First-principles data

DFT-HSE06 gives the (010) surface of La2 Mg1 O6 Rh1 (space group P2_1/c, monoclinic) (8.4 Å film) a calculated band gap of 1.51 eV.
DFT-PBEsol gives Cd6 O8 Sn1 (space group Fm-3m, cubic) a shear modulus (Hill average) of 46.78 GPa, a Young's modulus (Hill average) of 125.0 GPa, an elastic constant C11 of 187.4 GPa, an elastic constant C12 of 97.42 GPa, an elastic constant C44 of 48.01 GPa and a Poisson's ratio (Hill average) of 0.336.
DFT-r2SCAN gives the neutral C interstitial (C_i) in Si1 W2 (space group I4/mcm, tetragonal) (24-atom cell) a largest shift of a host atom of 0.364 Å.
DFT-r2SCAN gives La2Au4AgGe3 (space group P-4m2) a lattice constant a of 4.446 Å and a lattice constant c of 10.79 Å.
DFT (LDA) gives the (110) surface of NaCl-type LiI (8.4 Å film) an electron affinity of 2.53 eV. In the lab, LiI (Fm-3m) shows an electron affinity of 1.4 eV.
MACE-MPA-0 (machine-learned potential) gives the (010) surface of As6 Sc5 Ti1 (space group C2/m, monoclinic) (5.7 Å film) a surface energy of 1.26 J/m2.
TASK predicts that Sr6Pt2Pd (space group P-31m) has a density of states within about 0.2 eV of the Fermi level of 0.411 states/eV per atom.
r2SCAN+D3(BJ) predicts that a sheet of W2S3Te (space group C2/m) (2 layers) has an electron effective mass of 0.44 m_e.
DFT-HSE06 gives the (11-20) surface of Ga2Al3As2Sb3 (space group R3m) (6.3 Å film) a calculated band gap of 0.68 eV.
r2SCAN-L predicts that Hf6 N5 (space group C2/m, monoclinic) has a density of states within about 0.4 eV of the Fermi level of 0.352 states/eV per atom.
MACE-MPA-0 (machine-learned potential) gives Rh1 Ru5 Ta2 (space group Amm2, orthorhombic) a shear modulus (Hill average) of 112.1 GPa, a Young's modulus (Hill average) of 298.9 GPa, a highest zone-centre vibration of the computed cell of 214.4 cm⁻¹, an energy of mixing from TaRh3 and TaRu3 in the P63/mmc structure of -5.221 meV/atom, a Poisson's ratio (Hill average) of 0.334 and a longitudinal speed of sound in a polycrystal of 5.758 km/s.
MACE-MPA-0 (machine-learned potential) gives the neutral Li interstitial (Li_i) in Al1 Lu1 O3 (space group Imma, orthorhombic) (40-atom cell, from the pure elements) a formation energy of 2.89 eV.
DFT-HSE06 gives the (11-20) surface of SrGeF6 (space group R-3m) (10.7 Å film) an ionization potential of 11.05 eV.
DFT-r2SCAN predicts that the (101) surface of Co4 Fe3 (space group I4/mmm, tetragonal) (8.3 Å film) (remark: doubtful: it includes the strain energy of another functional's geometry) has a surface energy of 2.93 J/m2.
DFT-r2SCAN predicts that a Sn atom occupying an Al lattice site (Sn_Al) (next to 8 Al, 2 Cu and 2 Ti) in Ag1 Al9 Cu1 Ti1 (space group P4mm, tetragonal) (1 in 36) has a mean distance from the doped site to its 12 nearest neighbours of 2.985 Å and a change in volume per atom of 4.006 %.
DFT-r2SCAN gives the neutral He interstitial (He_i) in In1 Na3 O8 P2 (space group C2/m, monoclinic) (42-atom cell, from the pure elements) a formation energy of 0.62 eV.
SOGGA gives a neutral Bi vacancy (V_Bi) in Bi4 Ca2 Sn1 (space group I4/mmm, tetragonal) (28-atom cell) a density of states within about 0.4 eV of the Fermi level of 0.493 states/eV per atom.
HSE12 gives the (001) surface of tetragonal YNbO4 (space group I41/a) (13.6 Å film) a calculated band gap of 5.88 eV. Experiment gives bulk YNbO4 (C2/c) a band gap of 4.1 eV (powder, absorption edge and luminescence excitation).
DFT-r2SCAN predicts that C7 Hf6 Ti1 (space group R-3m, rhombohedral) has a lattice constant a of 3.255 Å and a lattice constant c of 55.68 Å.
DFT-r2SCAN predicts that an Ag atom occupying a Hg lattice site (Ag_Hg) in Hg1 Se1 (space group P4_2/mnm, tetragonal) (1 in 16) (remark: doubtful) has a net spin moment of the cell of 0.437 μB and a largest spin moment on one atom of 0.049 μB.
rVV10 gives a sheet of Al1 In1 Te3 (space group R3m, rhombohedral) (2 layers) (remark: doubtful) a work function of 5.29 eV.
DFT-r2SCAN predicts that Be1 Sb2 Si1 (space group I-42d, tetragonal) has a lattice constant a of 5.824 Å, a lattice constant c of 11.64 Å, a density of 4.719 g/cm³, a mean distance to the nearest neighbour of 2.488 Å and a shortest distance between two atoms of 2.452 Å.
DFT-PBEsol gives a (100) film of Ca1 Ni1 P2 Pd1 (about 8 Å thick) a work function of 3.97 eV.
DFT-HSE06 gives a Cr atom occupying a Mn lattice site (Cr_Mn) in F2 Mn1 S2 Sr2 (space group P-4m2, tetragonal) (1 in 4) a calculated gap between filled and empty levels of 2.028 eV, a net spin moment of the cell of 1 μB and a largest spin moment on one atom of 4.381 μB.
DFT-PBEsol gives a Ta atom occupying a Mg lattice site (Ta_Mg) in C2 Mg1 (space group P4_2/mnm, tetragonal) (1 in 16) (remark: doubtful: the result may have an error that comes from the set-up or the analysis) a largest spin moment on one atom of 0.340 μB.
r2SCAN+D3(BJ) predicts that a sheet of Nb1 S4 W1 (space group Cm, monoclinic) (1 layer) has a formation energy of -1.03 eV/atom.
AM05 predicts that the (010) surface of Co3 Ni6 Pd1 (space group P2_1/m, monoclinic) (7.0 Å film) has a work function of 4.47 eV.
WC predicts that Mn3 Si2 V3 (space group Pn-3m, cubic) (remark: doubtful: it includes the strain energy of another functional's geometry) has an energy of mixing from Mn3Si and V3Si in the Fm-3m structure of 69.62 meV/atom.
HISS gives a neutral Sn interstitial (Sn_i) in Au1 In2 Sb1 Sn2 (space group R-3m, rhombohedral) (24-atom cell) (remark: doubtful: the cells may differ in a second way, such as a distortion that only some of them made, so their differences needn't come from the stated change) a density of states within about 0.4 eV of the Fermi level of 0.359 states/eV per atom.
DFT-r2SCAN predicts that the (100) surface of Hf2NiSi2 (space group P4/mbm) (12.3 Å film) has a mean distance to the nearest neighbour of 2.484 Å, a distance between the film's outermost nuclei of 11.40 Å and a shortest distance between two atoms of 2.291 Å.
DFT-r2SCAN predicts that W substituting for Mn in VMnRuCo (space group F-43m) (1 in 8) (remark: doubtful: the cells may be in different spin or electronic states, so their differences needn't come from the stated change) has a net spin moment of the cell of 37.35 μB.
DFT-PBEsol gives Pt1 Ta5 W4 (space group P4/mmm, tetragonal) a volume of 16.5 Å³/atom.